First-principles data

Calculations on the point defect Nb_Ge in germanium disulfide (I-42d) (site fraction 1/10) with LDA yield a computed largest energy gap near the Fermi level of 1.203 eV and a computed HOMO-LUMO gap of 0.215 eV. In the lab, undoped GeS2 (amorphous, glass) shows an optical gap of 3.2 eV (approximate).
With PBEsol, we obtain for the Cs3F2Cl(10-10) surface (P-3m1) (7.6 Å thick) an E_vac − E_VBM of 5.48 eV.
With rVV10, we obtain for Sn2Pb2S3Te (Amm2) an average volume per atom of 28.2 Å³ per atom.
With PBEsol, we obtain for HgPb2S2I2 (C2/m) an E_form of -0.57 eV atom⁻¹.
Calculations on a neutral Bi interstitial in Sc5SbBi4 (Immm) (30-atom cell) with HSE06 yield a density of states N(E) averaged over approximately EF ± 0.4 eV of 0.180 states/eV per atom.
Calculations on the BiRuPb2O6(001) surface (P21/c) (12.5 Å thick) with HSE06 (remark: not the ground state) yield an E_vac − E_VBM of 5.26 eV.
With PBEsol, we obtain for In substituting for Pb in SrCaPb (Pnma) (1 in 8) (remark: doubtful: the moment doesn't fit the electron count, so bands are partly filled on this k-mesh) a net magnetic moment of the simulation cell (spin only) of 0.778 μ_B and a largest single-site spin moment (m_max) of 0.152 μ_B.
Calculations on Pd2CoGe7Sb (P1) with r2SCAN (remark: doubtful: the cell and its end members may not have kept one structure) yield a ΔE_mix vs. P-1 CoPd2Sb8 and P-1 CoPd2Ge8 of 10.69 meV atom⁻¹.
Calculations on NiIr4Y5 (P4/mmm) with r2SCAN yield an average volume per atom of 19.8 Å³ per atom.
With PBEsol, we obtain for CaPb4S5 (Immm) a hole effective mass mh* harmonically averaged over directions of 0.202 m_e, an arithmetic mean of the Voigt and Reuss shear moduli of 32.87 GPa, a modulus of elasticity (Hill average) of 83.47 GPa, a polycrystalline Poisson's ratio ν (Hill average) of 0.270 and a speed of sound (longitudinal, polycrystalline) of 3.917 km s⁻¹.
With PBEsol, we obtain for RhYSb (F-43m) a density of states N(E) averaged over approximately EF ± 0.4 eV of 0.923 states/eV per atom.
Calculations on the point defect I_Se in CuKCs4O2Se (P4/mmm) (site fraction 1/4) with PBEsol (remark: doubtful: the moment doesn't fit the electron count, so bands are partly filled on this k-mesh) yield a net magnetic moment of the simulation cell (spin only) of 0.750 μ_B and a largest single-site spin moment (m_max) of 0.011 μ_B.
With r2SCAN, we obtain for the AgY2Se(110) surface (Cmcm) (7.8 Å thick) an average nearest-neighbor distance ⟨dNN⟩ of 2.837 angstrom, a slab thickness between the outermost nuclei of 6.833 angstrom and a minimum interatomic distance of 2.787 angstrom.
Calculations on the Pd3V2(110) surface (Cmcm) (8.9 Å thick) with MEAM (force field) yield a γ_surf of 2.30 J m⁻².
Calculations on the TaYN2O(110) surface (Pmc21) (9.4 Å thick) with HSEsol yield a computed direct gap Eg,dir of 3.552 eV. In experiments on bulk TaYN2O (alloy, Pnma), the band gap is 2.1 eV (diffuse reflectance).
Calculations on the point defect Nb_Ni[0] (site 3 of 3) in Ni7Nb (P-6m2) (supercell size: 24 atoms, chemical potential limit: Nb-rich) with r2SCAN+SOC (remark: doubtful: it includes the strain energy of another functional's geometry) yield an E_f of 0.25 eV.
With PBEsol, we obtain for Zn2HgBeS4 (R3m) a hole effective mass mh* harmonically averaged over directions of 0.452 m_e, an arithmetic mean of the Voigt and Reuss shear moduli of 30.66 GPa, a modulus of elasticity (Hill average) of 80.92 GPa, an elastic stiffness constant C11 of 112.0 GPa and an elastic stiffness constant C12 of 49.23 GPa.
Calculations on Zr4N (Cmce) with PBEsol yield an E_form of -0.82 eV atom⁻¹.
Calculations on the point defect N_O (site 2 of 4) in Bi3IrO7 (Cmcm) (site fraction 1/28) with BEEF-vdW yield a density of states N(E) averaged over approximately EF ± 0.4 eV of 0.327 states/eV per atom.
With HSE06, we obtain for the (100) surface of MnCoSn4 (I422) (6.4 Å film) a net magnetic moment μ of 0.80 Bohr magnetons per atom.
With LDA, we obtain for TiZrIn2F10 (Cm) (remark: doubtful: it includes the strain energy of another functional's geometry) a ΔE_mix vs. Imm2 InTiF5 and Imm2 InZrF5 of -1.301 meV atom⁻¹.
With PET-OMat-S (machine-learned potential), we obtain for Pd2Co3Fe2 (C2/m) an E_form of 0.04 eV atom⁻¹.
With HSE06, we obtain for the point defect Se_Sb in Sn2Zn2P3Sb (C2) (site fraction 1/4) (remark: doubtful: the k-mesh, or the interpolation on it, may be too coarse) a computed largest energy gap near the Fermi level of 0.794 eV.
With r2SCAN+rVV10, we obtain for the point defect Ir_Sn in SnSb2Te4 (R-3m) (site fraction 1/4) a computed HOMO-LUMO gap of 0.000 eV.
Calculations on a (110) slab of InAu2Y (~7 Å thick, outermost Au replaced by Hg) with HSE06 (remark: doubtful) yield a density of states N(E) averaged over approximately EF ± 0.2 eV of 0.611 states/eV per atom.
With r2SCAN+D3(BJ), we obtain for a sheet of MoVTe4 (Cm) (2 layers) (remark: doubtful) a WF of 4.91 eV.
Calculations on the EuMg2(10-10) surface (P63/mmc) (10.8 Å thick) with HSE06 yield a net magnetic moment μ of 2.52 Bohr magnetons per atom.
Calculations on a neutral Pd-on-Ti antisite in TiRhPdCu (Pmmm) (32-atom cell) with r2SCAN yield an average outward relaxation of the first-neighbor shell around the defect of 0.026 angstrom and a maximum host-atom displacement Δr_max of 0.085 angstrom.
With BEEF-vdW, we obtain for the Pd4RuTi3(110) surface (P4/mmm) (4.5 Å thick) (remark: doubtful: it includes the strain energy of another functional's geometry) a γ_surf of 1.66 J m⁻².
Calculations on the point defect Bi_Sb in Sr4SbTe3 (Pm-3m) (site fraction 1/4) with r2SCAN+rVV10 yield a density of states N(E) averaged over approximately EF ± 0.4 eV of 0.512 states/eV per atom.
With HSEsol, we obtain for the point defect Sb_Ti in 1T-titanium ditelluride (P-3m1) (site fraction 1/9) a density of states N(E) averaged over approximately EF ± 0.4 eV of 0.261 states/eV per atom.
Calculations on the point defect Fe_Cu (4-fold site) in Cu3Mn3Se8 (R-3m) (site fraction 1/6) with r2SCAN yield a density of states N(E) averaged over approximately EF ± 0.4 eV of 0.492 states/eV per atom, a spin polarisation near the Fermi level of 29.36 %, a net magnetic moment of the simulation cell (spin only) of 21.27 μ_B and a largest single-site spin moment (m_max) of 3.467 μ_B.